Simulation summary

When a (001)-oriented surface of orthorhombic PtSn4 [Ccce] (9.6 Å thin film) is calculated with PBE, the work function φ is 4.42 eV. When PtSn4 (orthorhombic PtSn4, Ccce) is measured, the work function is 4.7 eV (film, (010) face, photoemission secondary electron cut-off). We ran PBE on a (110)-oriented surface of cubic ordered Ta0.5Nb0.5Tc [Fm-3m] (9.0 Å thin film) and found that its work function φ is 4.56 eV. When a (110)-oriented surface of tetragonal RhPt [P4/mmm] (7.7 Å thin film) is calculated with PBEsol, the γ_surf is 2.49 J/m^2. When a (100)-oriented surface of orthorhombic ordered Cd0.8Hg0.2Te [Imm2] (6.9 Å thin film) is calculated with PBEsol, the γ_surf is 0.27 J/m^2. We ran r²SCAN on LiMg2Ag3 [P-3m1] and found that its electronic density of states near the Fermi level (within about 0.4 eV) is 0.295 states/eV per atom. When a (0001)-oriented surface of 4H-germanium [P63/mmc] (6.7 Å thick hydrogen-passivated film) is calculated with PBE, the calculated E_g^dir is 0.595 eV. When Mn incorporated on the Zn sublattice (site 2 of 4) in trigonal MgCdZn4O6 [P3m1] (6.25% Mn substitution) is calculated with r²SCAN, the net spin magnetic moment per cell is 5 Bohr magnetons and the max. atomic spin moment m_s is 4.434 Bohr magnetons. We ran PBE on tetragonal Cu4TiP2As2 [P4/mmm] and found that its electronic density of states near the Fermi level (within about 0.4 eV) is 0.561 states/eV per atom. When Si incorporated on the As sublattice in Cu2Sb-type dimanganese arsenide (site fraction 1/8) is calculated with PBE, the ΔE_sub is -0.33 eV. We ran LDA on a (100) film of ThPd2Si2 (about 10 Å thick, with Mn for the outermost Pd) and found that its work function φ is 4.20 eV. When a (001)-oriented surface of theta-alumina (10.9 Å thin film) is calculated with AM05, the VBM depth below vacuum is 6.54 eV. When Ge incorporated on the Ga sublattice in tetragonal GaNO4 [I-4] (site fraction 1/4) is calculated with PBEsol, the lattice constant a is 4.659 angstrom, the c is 6.162 angstrom, the mean distance between the dopant and its 4 nearest neighbours is 1.800 angstrom and the relative change in volume per atom is 0.253 %. We ran rev-vdW-DF2 on rhombohedral GeSb2SeTe3 [R3m] and found that its volume per atom is 29.7 Å³ per atom. When a (110)-oriented surface of full-Heusler LiIrGa2 (10.6 Å thin film) is calculated with LDA, the work function φ is 4.42 eV. When triclinic WHfSe4 [P1] is calculated with vdW-DF2, the electronic density of states near the Fermi level (within about 0.4 eV) is 0.605 states/eV per atom. When a neutral interstitial H atom in rhombohedral MnNiTi2O6 [R3] (40-atom host supercell) is calculated with r²SCAN+rVV10 (remark: doubtful: the moment doesn't fit the electron count, so bands are partly filled on this k-mesh), the calculated widest DOS gap near the Fermi level E_F is 1.062 eV and the calculated E_LUMO − E_HOMO is 0.000 eV.